Calculated properties

crystal  symmetry  case  observed  method  remark  ω_max(Γ) [cm^-1]
AuPdTi2  Fm-3m  -  -  HSE12s  without LO-TO splitting  212
HgZnCuBO4  I-4  -  -  r2SCAN  without LO-TO splitting  834
Sn4Au3  C2/m  -  -  r2SCAN  without LO-TO splitting  143
silver selenogallate  R-3m  lattice fixed to that of AgInSe2  unstrained AgGaSe2 (I-42d): highest zone-centre phonon = 252.1 cm⁻¹ (polarised infrared spectroscopy)  LDA  without LO-TO splitting  167
wurtzite BeO  P63mc  +2% biaxial strain in the (10-10) plane, other dimensions held  unstrained BeO (bromellite, P63mc): highest zone-centre phonon = 1097 cm⁻¹ (Raman)  r2SCAN  without LO-TO splitting  871
MnPtCu2  I4/mmm  -  -  HSE06  without LO-TO splitting  227
PdCr4  Fmmm  -  -  PET-OMat-S (machine-learned potential)  without LO-TO splitting  301
Zn2NiRu  P4/mmm  -  -  r2SCAN  without LO-TO splitting  247
beta-tellurium(VI) oxide  -  +1.6% equibiaxial strain in (10-10)  -  r2SCAN  without LO-TO splitting  828
Ga4N3As  P3m1  +3% uniaxial strain along [1-100]  -  GFN1-xTB (tight binding)  without LO-TO splitting  460
GaAg6  C2/m  -  -  PBEsol  without LO-TO splitting  167
tricalcium tungstate  C2/m  +3% [100] uniaxial strain  unstrained Ca3WO6 (P21/c): highest zone-centre phonon = 810 cm⁻¹ (polycrystal, Raman)  r2SCAN  without LO-TO splitting  816
CdPd2Pt  P4/mmm  -  -  LDA  without LO-TO splitting  214
ScSbS2  P1  lattice fixed to that of ScBiS2  -  PBEsol  without LO-TO splitting  338
gallium monoarsenide  -  +2.4% [111] uniaxial strain  unstrained GaAs (F-43m): highest zone-centre phonon = 269.1 cm⁻¹ (polycrystal, 295 K, micro-Raman)  GFN1-xTB (tight binding)  without LO-TO splitting  211
cesium metaniobate  P4mm  -  -  MACE-MPA-0 (machine-learned potential)  without LO-TO splitting  812
Zn2SeTe  P3m1  -  -  PBEsol  without LO-TO splitting  212
VPb2Cl6  C2/m  -  -  r2SCAN+rVV10  without LO-TO splitting  268
In4AsP3  Pm-3m  +2% uniaxial strain along [110], other dimensions held  -  r2SCAN  without LO-TO splitting  244
SrMgAu2In2  P-3m1  -  -  HSE06  without LO-TO splitting  186
AgCaSeI  R-3m  -  -  r2SCAN+D3(BJ)  without LO-TO splitting  240
gray arsenic  R-3m  -3% axial strain along [11-20] at fixed cross-section  unstrained As (R-3m): highest zone-centre phonon = 257 cm⁻¹ (A1g mode, crystalline As, Raman spectroscopy)  rVV10  without LO-TO splitting  253
Sn2ReTiS8  C2/m  -  -  r2SCAN  without LO-TO splitting  362
Sn4PbSeTe4  I4mm  +1% equibiaxial strain in (100)  -  PBEsol  without LO-TO splitting  127
WC-type molybdenum monophosphide  -  -1.5% equibiaxial strain in (11-20)  unstrained MoP (P-6m2): highest zone-centre phonon = 409 cm⁻¹ (single crystal, Raman at room temperature)  r2SCAN  without LO-TO splitting  424
RbCdInBr6  P312  on the lattice of RbCdInCl6  -  PBEsol  without LO-TO splitting  210
MoW2TaP4  P-6m2  -  -  PET-OMat-S (machine-learned potential)  without LO-TO splitting  447
CdGePAs  I212121  -  -  PBEsol  without LO-TO splitting  352
CoSrO6I  P312  lattice fixed to that of SrRhO6I  -  PBEsol+U  without LO-TO splitting  658
SnSrTe2  R-3m  -  -  PET-OMat-S (machine-learned potential)  without LO-TO splitting  128
ordered ScTe0.5S0.5  R3m  -  -  HSE06  without LO-TO splitting  339
Al2B3N5  Imm2  at 6 GPa  -  r2SCAN  without LO-TO splitting  1084